Computed values

| compound | symmetry | case | theory | result | measured |
|---|---|---|---|---|---|
| ZrTaNi2Ge4 | P4mm | - | r2SCAN meta-GGA | heat of formation -0.43 eV atom⁻¹ | - |
| Cu2CoSnS4 | Fmm2 | -3% uniaxial strain along [010] | MS2 | atomic volume 19.1 Å³ per atom | unstrained Cu2CoSnS4 (I-42m): volume = 19.63 Å³/atom (diffraction) |
| Mo₄SiC₂P | P-6m2, hexagonal | - | PET-OMat-S (machine-learned potential) | lowest zone-centre optic mode frequency (negative when imaginary) 89.50 cm-1 | - |
| RbKGe2H6 | Pm | - | r2SCAN+rVV10 | heat of formation -0.19 eV atom⁻¹ | - |
| AgInOS | P2₁/c, monoclinic | - | DFT (PBEsol) | atomic volume 19.1 Å³ per atom | - |
| Ga₂Al₄P₃As₃ | Cm, monoclinic | - | DFT (PBEsol) | computed bandgap energy 1.20 eV | - |
| ScBN2 | C2/m | +2% uniaxial strain along [100] | r2SCAN meta-GGA | density of states N(E) averaged over approximately EF ± 0.2 eV 0.072 states/eV per atom; E_strained − E_unstrained 4.036 meV atom⁻¹; longitudinal stress in uniaxial tension (+) or compression (−) 6.924 GPa | - |
| Y2ScAlO6 | R-3 | +0.8% uniaxial strain along [0001] | SevenNet-l3i5 (machine-learned potential) | lowest zone-centre optic mode frequency (negative when imaginary) 106.0 cm-1 | - |
| Y₄AlS₃ | I4/mmm, tetragonal | - | HSEsol | density of states N(E) averaged over approximately EF ± 0.2 eV 0.216 states/eV per atom; shear modulus (VRH average) 54.98 GPa; Young's modulus E in the Hill approximation 135.6 GPa; elastic constant C11 209.2 GPa; elastic constant C12 24.29 GPa; elastic constant C13 21.19 GPa | - |
| YCu₂As₂ | P-3m1, trigonal | - | DFT (PBEsol) | density of states N(E) averaged over approximately EF ± 0.2 eV 0.433 states/eV per atom | - |
| Pb₃GeSi₁₀ | R3m, rhombohedral | - | r2SCAN meta-GGA | heat of formation 0.26 eV atom⁻¹ | - |
| wurtz-kesterite CZSiS | - | [100] axis strained uniaxially by -1% | HSE06 hybrid DFT | computed bandgap energy 3.16 eV | unstrained Cu2ZnSiS4 (orthorhombic, wurtzite-derived, Pmn21): band gap = 3.04 eV |